B2 IrAl in Pm-3m
functional: r2SCAN
enthalpy of formation: -1.07 eV/atom
measured: formation enthalpy = -185.5 kJ/mol (powder, direct synthesis calorimetry)

TiCu in R-3m
functional: PBEsol
frequency of the lowest Γ-point optical mode (negative values denote imaginary frequencies): 112.8 1/cm